DFT results

[HSE06] triclinic Ni2HTeO6 (P1): theoretical band gap = 2.12 eV
[HSE06] orthorhombic Li2PtTeO6 (Pnn2): theoretical band gap = 3.49 eV
[HSE06] triclinic C10H10CuN2O6P2 (P-1): theoretical band gap = 4.31 eV
[r2SCAN] LaIrH6 (R-3m): theoretical band gap = 2.62 eV
[r2SCAN] tetragonal UCo4B4 (P42/nmc): theoretical band gap = 0.00 eV
[r2SCAN] Cd5(BO3)3Cl (Cm): theoretical band gap = 2.44 eV
[HSE06] monoclinic C6H10ClNO (C2/c): theoretical band gap = 5.50 eV
[HSE06] monoclinic Ag2Mn2GeS6 (C2/m): theoretical band gap = 0.81 eV
[r²SCAN+rVV10] monoclinic C6H6BFO2 (P21/c): theoretical band gap = 4.08 eV
[HSE06] monoclinic C12H20N6O8S2Zn (C2/m): theoretical band gap = 3.00 eV
[r2SCAN] orthorhombic La4As3O4 (Amm2): theoretical band gap = 0.00 eV
[HSE06] WMo2Te4Se2 (P3m1): theoretical band gap = 0.87 eV
[HSE06] monoclinic NaSCN·2H2O (C2/c): theoretical band gap = 5.30 eV
[HSE06] hexagonal LiErSn (P63mc) (remark: 4f levels left out): theoretical band gap = 0.00 eV
[HSE06] C2H8AgClN2O4 (P21/c): theoretical band gap = 5.15 eV
[HSE06] BaAlPaO5 (C2/c): theoretical band gap = 5.31 eV
[HSE06] monoclinic CsVO(SO4)2 (P21/c): theoretical band gap = 3.34 eV
[HSE06] NiPSe3 (C2/m): theoretical band gap = 2.42 eV [measured: optical gap = 1.2 eV]
[HSE06] monoclinic MgTi2O2(PO4)2 (P21/c): theoretical band gap = 5.07 eV [measured: band gap = 3.37 eV (powder, diffuse reflectance)]
[GW (G0W0 from r²SCAN)] hexagonal antiperovskite Ba3SbN: theoretical band gap = 1.50 eV
[HSE06] Rb2PdBrCl3 (Amm2): theoretical band gap = 2.92 eV
[HSE06] Zn3In2Se6 (P3m1): theoretical band gap = 0.40 eV
[HSE06] InGaSnO5 (P2/m): theoretical band gap = 3.26 eV
[r2SCAN] Sr2YPdO6 (P21/c): theoretical band gap = 0.00 eV